Q: What does PET-OMat-S (machine-learned potential) give for HfCaN2 (space group #141)?
A: The atomic volume is 13.0 Å³ per atom.

Q: What does PBEsol give for Ni4Ru3Co (space group #123)?
A: The atomic volume is 11.6 Å³ per atom.

Q: What does SevenNet-l3i5 (machine-learned potential) give for Zr2TeSe (space group Imma)?
A: The frequency of the highest optical mode at Γ in the computed cell is 208.4 cm⁻¹ and the ZrSe–ZrTe mixing energy (P4/nmm endmembers as reference) is -12.61 meV per atom.

Q: What does PBEsol give for YNbP2 (space group R-3m) (on the lattice of YHfP2)?
A: The product of resistivity and electron mean free path in the ab plane is 18.30 10⁻¹⁶ Ω m² and the out-of-plane (c-axis) ρλ product is 24.68 10⁻¹⁶ Ω m².

Task: estimate the r2SCAN result for SnCdAg2S4 (space group #6) (ε_[100] = +4.5%, uniaxial) (remark: doubtful).
Answer: lowest optical-branch frequency at the BZ center (negative for an imaginary mode) 27.00 cm⁻¹

Q: What does HISS give for ZnCuZrMg (space group #216) (remark: without LO-TO splitting)?
A: The highest-frequency Γ mode without LO–TO splitting is 269 cm⁻¹.

Q: What does PBEsol give for NbRb2O3F (space group #107)?
A: The average electronic part of the relative permittivity is 3.842, the polarization-averaged long-wavelength refractive index is 1.960 and the Δn (ne − no) is -0.349.

Q: What does PBEsol give for Al2Ag2STeSe2 (space group #5) (-1% (001) biaxial strain) (remark: doubtful)?
A: The average electronic part of the relative permittivity is 7.580 and the polarization-averaged long-wavelength refractive index is 2.753.

Task: estimate the PBEsol result for RbCdSbBr3Cl3 (space group P1).
Answer: atomic volume 34.6 Å³ per atom

Q: What does BEEF-vdW give for Mo2GeSi3 (space group #123)?
A: The atomic volume is 14.0 Å³ per atom.

Task: estimate the r2SCAN result for AlInZr2 (space group #123).
Answer: product of resistivity and electron mean free path in the ab plane 9.684 10⁻¹⁶ Ω m² and out-of-plane (c-axis) ρλ product 37.66 10⁻¹⁶ Ω m²

Q: What does r2SCAN give for La2SrSe3 (space group #164) (remark: doubtful)?
A: The product of resistivity and electron mean free path in the ab plane is 23.18 10⁻¹⁶ Ω m².

Q: What does SevenNet-0 (machine-learned potential) give for CrN (space group #189) (remark: without LO-TO splitting)?
A: The highest-frequency Γ mode without LO–TO splitting is 588 cm⁻¹.
In experiments on CrN (Fm-3m), the highest zone-centre phonon is 403 cm⁻¹ (film, 300 K, far-infrared ellipsometry).

Task: estimate the HSE06 result for GaInSc2N4 (space group #38) (-3.6% [100] uniaxial strain, lateral dimensions fixed).
Answer: calculated minimum direct band gap 3.087 eV

Task: estimate the PBEsol result for Pb2FeO2F2 (space group I4/mmm).
Answer: elastic stiffness coefficient c13 75.88 GPa, elastic stiffness coefficient c33 148.2 GPa, elastic stiffness coefficient c44 32.98 GPa, maximum local spin moment 2.768 μ_B, Poisson's ratio (Voigt–Reuss–Hill average) 0.336 and polycrystalline longitudinal elastic wave velocity vl 4.045 km/s

Task: estimate the PET-MAD-S 1.6 (machine-learned potential) result for Ba2MgBi2 (space group Cmc21) (remark: without LO-TO splitting).
Answer: highest-frequency Γ mode without LO–TO splitting 207 cm⁻¹

Q: What does r2SCAN+SOC give for La2SrTe2F4 (space group #139)?
A: The calculated minimum direct band gap is 0.924 eV.

Q: What does HSE06 give for Ta3NbCo4Ge4 (space group P-43m)?
A: The calculated electronic band gap is 1.74 eV.

Q: What does PET-OMAD-S (machine-learned potential) give for Pt2Mo-type Ni2V (space group #71) (ε_[001] = +2%, uniaxial)?
A: The total energy per atom referenced to zero strain is 3.844 meV per atom and the uniaxial tensile stress (negative in compression) is 5.394 GPa.

Task: estimate the PBEsol result for Hg4Ag3 (space group I4/mmm).
Answer: N(E) within ~0.2 eV of EF 0.277 states/eV per atom

Task: estimate the HSE06 result for In2O3 (space group #12).
Answer: calculated electronic band gap 2.52 eV
Experimentally, In2O3 (Ia-3) has an optical gap of 3.75 eV (undoped).

Q: What does PET-OMat-S (machine-learned potential) give for Ag2MgSiS4 (space group #111) (remark: without LO-TO splitting)?
A: The highest-frequency Γ mode without LO–TO splitting is 479 cm⁻¹.

Q: What does HSEsol give for SeTe2 (space group #1) (remark: doubtful: the cells may differ in a second way, such as a distortion that only some of them made, so their differences needn't come from the stated change)?
A: The calculated electronic band gap is 1.07 eV.

Q: What does r2SCAN-L give for Rb2TeO3 (space group P321)?
A: The calculated electronic band gap is 3.55 eV.